Computed values

Tersoff (force field) gives Ge7Si (space group Pmm2) a V/N of 22.3 Å^3/atom.
DFT (r2SCAN) predicts that a nanosheet of GeS (isotropic in-plane strain of -2.4%) has a CBM effective mass of 0.57 m₀.
DFT-PBEsol predicts that Ta4CN3 (space group R-3m) (at 5 GPa) has a V/N of 10.5 Å^3/atom.
Experimentally, WC (P-6m2) has a volume of 10.38 Å³/atom (diffraction). DFT-PBEsol gives WC (space group Fm-3m) a V/N of 10.3 Å^3/atom.
DFT-PBE predicts that Au₅Ag₂ (space group R-3m) (+1.5% (0001) biaxial strain) has a density of states within about 0.2 eV of the Fermi energy of 0.290 states/eV per atom, a strain energy per atom of 4.559 meV/atom and a mean in-plane stress (negative in compression) of 2.461 GPa.
SevenNet-l3i5+D3(BJ) (machine-learned potential) gives Cd2MgSeTe2 (space group P3m1) (-1% biaxial strain in the (0001) plane) a strain energy per atom of 1.382 meV/atom and a mean in-plane stress (negative in compression) of -0.699 GPa.
DFT-PBEsol predicts that Co3NiCu4 (space group C2) has a heat of formation of 0.13 eV per atom.
MACE-MPA-0 (machine-learned potential) gives Lu₂CrN₂O₂ (space group P-6m2) (at 3 GPa) a V/N of 12.7 Å^3/atom.
PBE+D3(BJ) predicts that TiMoS₂Se₂ (space group P3m1) has a V/N of 19.0 Å^3/atom.
BLYP predicts that La2AuZn (space group P4/mmm) has a heat of formation of -0.59 eV per atom.
DFT (r2SCAN) predicts that IrZrP₂ (space group P4/nmm) has a density of states within about 0.2 eV of the Fermi energy of 0.409 states/eV per atom, a Voigt–Reuss–Hill shear modulus of 66.00 GPa, a Young's modulus E in the Hill approximation of 175.1 GPa, an elastic modulus C11 of 230.6 GPa, an elastic modulus C12 of 186.8 GPa and an elastic modulus C13 of 102.6 GPa.
Measurements on FePt3 (Pm-3m) at ambient pressure find a volume of 14.42 Å³/atom (diffraction). SevenNet-0 (machine-learned potential) predicts that FePt3 (space group P4/mmm) (at 1.5 GPa) has a V/N of 14.5 Å^3/atom.
DFT-PBEsol predicts that HfZrTi₂S₈ (space group Pm) (-2.4% (001) biaxial strain) has an orientationally averaged effective hole mass (harmonic average) of 0.363 m₀, a strain energy per atom of 9.607 meV/atom and a mean in-plane stress (negative in compression) of -3.584 GPa.
AM05 gives SrCaRu2O6 (space group Amm2) a magnetization M of 0.00 μB per atom.
SevenNet-0+D3(BJ) (machine-learned potential) predicts that CdBe4Se5 (space group I-4m2) has an elastic modulus C44 of 25.10 GPa, a ν_VRH of 0.330, a longitudinal wave speed cL in a polycrystal of 4.595 km s⁻¹, a polycrystalline shear wave velocity of 2.313 km s⁻¹ and an elastic Debye temperature θD of 290.4 K.
DFT-PBEsol predicts that SrSO3 (space group P21/m) has an average nearest-neighbor distance at the 9-coordinate Sr site of 2.684 Å.
Experimentally, unstrained FeSe (P4/nmm) has a volume of 19.65 Å³/atom (293 K, diffraction). rev-vdW-DF2 gives FeSe (space group Cmme) (+1% biaxial strain in the (001) plane) a V/N of 18.5 Å^3/atom.
hybrid DFT (HSE06) predicts that Sr3ZrTiRuO9 (space group P3m1) (-2.4% uniaxial strain along [0001], other dimensions held) (remark: doubtful: the run may have ended in a false, metastable or unconverged electronic or spin state) has a computed bandgap energy of 0.00 eV.
PBE+D3(BJ) predicts that SnSiO₄ (space group I4₁md) (remark: doubtful: it includes the strain energy of another functional's geometry) has a heat of formation of -2.00 eV per atom.
DFT-PBEsol predicts that HfVO₄ (space group P2₁) (antiferromagnetic order between adjacent (010) planes) has a density of states within about 0.4 eV of the Fermi energy of 0.384 states/eV per atom, a spin polarization ratio near the Fermi energy of 10.32 %, a maximum spin magnetic moment on a single atom of 1.048 Bohr magnetons and an energy relative to the ferromagnetically initialized configuration of 73.43 meV per V atom.
DFT (LDA) predicts that a nanosheet of MoReS₄ (isotropic in-plane strain of +3%) has a density of states within about 0.2 eV of the Fermi energy of 0.761 states/eV per atom.
DFT-PBEsol gives Pt₃Cu₂Hg₃ (space group P4mm) (-0.5% (001) biaxial strain) a computed bandgap energy of 0.00 eV.
In the lab, ZnO (P63mc) shows a longitudinal speed of sound of 5.96 km/s (Voigt-Reuss-Hill average of measured elastic constants) and a transverse speed of sound of 2.945 km/s (300 K). In the lab, ZnO (hexagonal, P63mc) shows a shear modulus of 45 GPa (polycrystal, 293 K) and a Poisson's ratio of 0.358 (293 K, polycrystal average from single-crystal data). In the lab, ZnO (wurtzite, P63mc) shows a Young's modulus of 124 GPa. PET-MAD-S 1.6+D3(BJ) (machine-learned potential) predicts that ZnO (space group P42/mnm) has a Voigt–Reuss–Hill shear modulus of 32.97 GPa, a Young's modulus E in the Hill approximation of 91.69 GPa, a ΔE relative to the ZB phase of 29.53 meV/atom, a ν_VRH of 0.391, a longitudinal wave speed cL in a polycrystal of 5.754 km s⁻¹ and a polycrystalline shear wave velocity of 2.438 km s⁻¹.
vdW-DF-C09 predicts that WMo₃S₈ (space group Imm2) (remark: doubtful: it includes the strain energy of another functional's geometry) has a heat of formation of -1.17 eV per atom.